DFT results

LiKS (space group P4/nmm) by r2SCAN+rVV10 => ΔH_f -1.4 eV per atom
Zr2SF (space group P6_3/mmc) by DFT (PBE) => shear modulus 19 GPa, E-modulus 52 GPa
VInO4 (space group Cmcm) by DFT (PBEsol) => ΔH_f -2.1 eV per atom
ZnBa2TeO6 (space group R-3m) by HSE06 hybrid DFT => total magnetic moment per atom 0.0 μ_B/atom
SnV2Sb3 (space group Cmcm) by r2SCAN meta-GGA => V/N 21 Å³/atom
PdK2Cl4 (space group P4/mmm) by r2SCAN meta-GGA => V/N 29 Å³/atom; vs experiment: volume = 28.77 Å³/atom (diffraction)
TlAsTe2 (space group P-3m1) by r2SCAN+rVV10 => V/N 30 Å³/atom
Pa4Ta4N11 (space group Pm) by r2SCAN meta-GGA => total magnetic moment per atom 0.0 μ_B/atom
CuDy2O4 (space group Cmce) by DFT (PBEsol) => V/N 12 Å³/atom
Ba4Se3Cl2 (space group R-3m) by G0W0 with the Bethe-Salpeter equation (from r2SCAN) (remark: estimated for the indirect exciton, with the direct one at 3.88 eV) => computed optical gap E_opt from G_0W_0 plus the Bethe-Salpeter equation 3.65 eV
CrTl3Br4Cl (space group C2/c) by r2SCAN+U+rVV10 (remark: the magnetic order is undecided) => total magnetic moment per atom 0.4 μ_B/atom
SiP (space group P6_3/mmc) by r2SCAN+rVV10 => ΔH_f -0.2 eV per atom; vs experiment: SiP (Cmc21): formation enthalpy = -15 kcal/mol